DFT results

crystal, space group, case, method, result, measured
Na2CoInF7, No. 46, -, PBE+U, largest single-site spin moment (m_max) 2.800 Bohr magnetons, -
Cs3V2O2F7, No. 15, -, r²SCAN, largest single-site spin moment (m_max) 1.060 Bohr magnetons, -
MnNiCl4, Cmmm, +1.5% shear strain between [001] and [010], PBEsol+U, largest single-site spin moment (m_max) 4.579 Bohr magnetons, -
BiMn2SbO6, No. 146, (0001)-layered antiferromagnetic order, GGA-PBEsol, largest single-site spin moment (m_max) 4.043 Bohr magnetons; total energy relative to the ferromagnetically initialized calculation 77.69 meV per Mn atom, -
InFeMo2O8, No. 1, -, r²SCAN, largest single-site spin moment (m_max) 3.730 Bohr magnetons, -
CuAlCr4S8, No. 216, "+1.5% equibiaxial strain in (001), other strain components zero", PBE0, largest single-site spin moment (m_max) 2.853 Bohr magnetons, "unstrained CuAlCr4S8 (F-43m): ordered moment = 2.2 μB (for Cr, 2 K, powder neutron diffraction)"
La2Mn3Ge2Si4, No. 63, -, GGA-PBE, largest single-site spin moment (m_max) 2.390 Bohr magnetons, -
NaCrO2, No. 12, -, r²SCAN, largest single-site spin moment (m_max) 2.828 Bohr magnetons, -
Sr2Fe3Au6, No. 167, -, GGA-PBE, largest single-site spin moment (m_max) 2.680 Bohr magnetons, -
NaCrRhO4, Imma, -, PBE+U, largest single-site spin moment (m_max) 2.940 Bohr magnetons, -
MgCoO2, Pmn21, -, GGA-PBEsol, largest single-site spin moment (m_max) 2.497 Bohr magnetons, -
MnAl2Te4, I-42m, +5.4% shear strain between [001] and [100], HSEsol, largest single-site spin moment (m_max) 4.430 Bohr magnetons, -
KCrH3, No. 221, -, LDA, largest single-site spin moment (m_max) 3.971 Bohr magnetons, -
Mn6InO8, No. 166, -, r²SCAN, largest single-site spin moment (m_max) 4.280 Bohr magnetons, -
NiCu, No. 43, -, RPBE, largest single-site spin moment (m_max) 0.341 Bohr magnetons; total-energy difference E − E(ordered P-6m2) 14.47 meV/atom, -
EuCo4C4, No. 137, -, PBE+U, largest single-site spin moment (m_max) 6.620 Bohr magnetons, -
Eu2Rh9B6, P6/mmm, -, PBE+U, largest single-site spin moment (m_max) 6.620 Bohr magnetons, -
HfTi2VO8, No. 65, +1.6% isotropic strain within the (010) plane, LDA, largest single-site spin moment (m_max) 0.811 Bohr magnetons; avg. in-plane stress (+ = tension) 9.720 GPa, -
MnNi7O12, No. 204, -, PBE+U, largest single-site spin moment (m_max) 4.640 Bohr magnetons, -
FeAl2F9, No. 164, -, LDA, largest single-site spin moment (m_max) 4.312 Bohr magnetons, -
KCu2NiF7, C2/c, -, PBE+U, largest single-site spin moment (m_max) 1.840 Bohr magnetons, -
Mn2STe, No. 11, -2.4% uniaxial strain parallel to [001], GGA-PBE, largest single-site spin moment (m_max) 4.045 Bohr magnetons; ΔE vs. the undeformed cell 3.198 meV/atom; uniaxial stress (tension positive) -2.018 GPa, -
NiWO4, P2/c, spins alternating (100) planes, GGA-PBE, largest single-site spin moment (m_max) 1.495 Bohr magnetons; energy with respect to the ferromagnetically initialized state -31.03 meV per Ni atom, "NiWO4 (P2/c): ordered moment = 2.25 μB (for Ni, by neutron diffraction, on a single crystal)"
MnP-type FeP, Pnma, +2.25% shear strain between [010] and [001], GGA-PBEsol, largest single-site spin moment (m_max) 0.592 Bohr magnetons; ΔE vs. the undeformed cell 2.874 meV/atom; shear stress τ 3.679 GPa, "unstrained FeP (MnP-type orthorhombic, helimagnetic, Pnma): ordered moment = 0.37 μB (for Fe, neutron diffraction)"
Co4TlGaO7, P63/mmc, -, r²SCAN, largest single-site spin moment (m_max) 2.630 Bohr magnetons, -
Ni2HfTiO6, No. 146, -, GGA-PBE, largest single-site spin moment (m_max) 1.556 Bohr magnetons, -
H12CuGeN2O6, No. 2, -, PBEsol+D3, largest single-site spin moment (m_max) 0.594 Bohr magnetons, -
LiNbO3-type MnTiO3, -, 4 GPa, PBE+U, largest single-site spin moment (m_max) 4.073 Bohr magnetons, "MnTiO3 (R3c) at ambient pressure: ordered moment = 3.9 μB (for Mn, at 2 K, by neutron diffraction)"
BaMnPBi, No. 139, -, GGA-PBEsol, largest single-site spin moment (m_max) 3.295 Bohr magnetons, -
NaCr3Ni2O8, Cm, -, r²SCAN, largest single-site spin moment (m_max) 2.820 Bohr magnetons, -
LiMg6FeO8, P4/mmm, -, PBE+U, largest single-site spin moment (m_max) 4.320 Bohr magnetons, -
Fe3Co2Ni, No. 123, +3% uniaxial strain parallel to [001], LDA, largest single-site spin moment (m_max) 2.547 Bohr magnetons; ΔE vs. the undeformed cell 1.299 meV/atom; uniaxial stress (tension positive) 1.136 GPa, -